DFT results

With MACE-MPA-0 (machine-learned potential), we obtain for Ca2Pd2Zn (space group Immm) (remark: without LO-TO splitting) a top zone-centre optical mode of 178 1/cm.
With PET-OMat-S (machine-learned potential), we obtain for Li2NbVTe4 (space group P-6m2) (remark: without LO-TO splitting) a top zone-centre optical mode of 264 1/cm.
Calculations on Y2CoMnO6 (space group R-3) with PET-OMat-S (machine-learned potential) (remark: without LO-TO splitting) yield a top zone-centre optical mode of 577 1/cm. Measurements on Y2CoMnO6 (P21/c) find a highest zone-centre phonon of 634 cm⁻¹ (polycrystal, 10 K, Raman).
With HSE06 hybrid DFT, we obtain for LiNiGa6 (space group P4/mmm) (remark: without LO-TO splitting) a top zone-centre optical mode of 247 1/cm.
With MACE-MPA-0 (machine-learned potential), we obtain for VNb5Sn2 (space group P-4m2) (remark: without LO-TO splitting) a top zone-centre optical mode of 191 1/cm.
Calculations on Na2Al2As3 (space group P21/c) (+2.4% biaxial strain in the (010) plane) with DFT (PBEsol) (remark: without LO-TO splitting) yield a top zone-centre optical mode of 365 1/cm.
With MACE-MPA-0 (machine-learned potential), we obtain for PbGe9 (space group I-4m2) (remark: without LO-TO splitting) a top zone-centre optical mode of 263 1/cm.
With DFT (PBEsol), we obtain for NiAuCu2In8 (space group I4/mmm) (remark: without LO-TO splitting) a top zone-centre optical mode of 191 1/cm.
With PET-OMat-S (machine-learned potential), we obtain for Ag2PdAuSn2 (space group P4/nmm) (remark: without LO-TO splitting) a top zone-centre optical mode of 162 1/cm.
Calculations on Zr6CAs (space group R-3) with DFT (PBEsol) (remark: without LO-TO splitting) yield a top zone-centre optical mode of 626 1/cm.
With SevenNet-l3i5 (machine-learned potential), we obtain for Y4SbTe3 (space group Cmmm) (remark: without LO-TO splitting) a top zone-centre optical mode of 154 1/cm.
Calculations on PbGe2SeTe2 (space group I4/mmm) with PET-OMat-S (machine-learned potential) (remark: without LO-TO splitting) yield a top zone-centre optical mode of 110 1/cm.
With DFT (PBEsol), we obtain for MgV3N (space group Pm-3m) (remark: without LO-TO splitting) a top zone-centre optical mode of 687 1/cm.
With SevenNet-0 (machine-learned potential), we obtain for LiAu2 (space group Fd-3m) (remark: without LO-TO splitting) a top zone-centre optical mode of 232 1/cm.
With PET-OMat-S (machine-learned potential), we obtain for Tm2PdPtAs2 (space group P-4m2) (remark: without LO-TO splitting) a top zone-centre optical mode of 173 1/cm.
Calculations on MgSnH6 (space group R-3) with SevenNet-0 (machine-learned potential) (remark: without LO-TO splitting) yield a top zone-centre optical mode of 1536 1/cm.
Calculations on ZrCrAl6 (space group P4/mmm) with PET-OMat-S (machine-learned potential) (remark: without LO-TO splitting) yield a top zone-centre optical mode of 360 1/cm.
With rev-vdW-DF2, we obtain for LiH3NBr (space group P21) (remark: without LO-TO splitting) a top zone-centre optical mode of 3405 1/cm.
With rVV10, we obtain for Zr3WSe8 (space group R-3m) (remark: without LO-TO splitting) a top zone-centre optical mode of 251 1/cm.
Calculations on Mo4InAlC2 (space group P-6m2) with PET-OMat-S (machine-learned potential) (remark: without LO-TO splitting) yield a top zone-centre optical mode of 586 1/cm.
Calculations on C6H4S4 (space group P21/c) with PET-MAD-S 1.6+D3(BJ) (machine-learned potential) (remark: without LO-TO splitting) yield a top zone-centre optical mode of 3224 1/cm.
Calculations on Cu6AlGaPtO8 (space group F-43m) with MACE-MPA-0 (machine-learned potential) (remark: without LO-TO splitting) yield a top zone-centre optical mode of 690 1/cm.
With CHGNet 0.3.0 (machine-learned potential), we obtain for V2W3O12 (space group Pbcn) (remark: without LO-TO splitting) a top zone-centre optical mode of 902 1/cm.
Calculations on AuZn2 (space group Immm) with DFT (PBEsol) (remark: without LO-TO splitting) yield a top zone-centre optical mode of 175 1/cm.
Calculations on Gd3O2F4 (space group I4/mmm) with DFT (PBEsol) (remark: without LO-TO splitting) yield a top zone-centre optical mode of 504 1/cm.
With PET-OMat-S (machine-learned potential), we obtain for Y3Co2Sn4 (space group P-6) (remark: without LO-TO splitting) a top zone-centre optical mode of 191 1/cm.
Calculations on WRuNi2 (space group I4/mmm) with PET-OMat-S (machine-learned potential) (remark: without LO-TO splitting) yield a top zone-centre optical mode of 236 1/cm.
Calculations on LaGa2 (space group P6/mmm) with PET-OMat-S (machine-learned potential) (remark: without LO-TO splitting) yield a top zone-centre optical mode of 233 1/cm.
Calculations on PrMnTiSn2 (space group I-4m2) with MACE-MPA-0 (machine-learned potential) (remark: without LO-TO splitting) yield a top zone-centre optical mode of 225 1/cm.
With DFT (PBEsol), we obtain for Rh3Zn2As (space group P-3m1) (remark: without LO-TO splitting) a top zone-centre optical mode of 236 1/cm.
With PET-OMat-S (machine-learned potential), we obtain for CoNi6AgAl8 (space group Cmmm) (remark: without LO-TO splitting) a top zone-centre optical mode of 364 1/cm.
With DFT (PBEsol), we obtain for YCuF6 (space group R-3m) (remark: doubtful; without LO-TO splitting) a top zone-centre optical mode of 589 1/cm.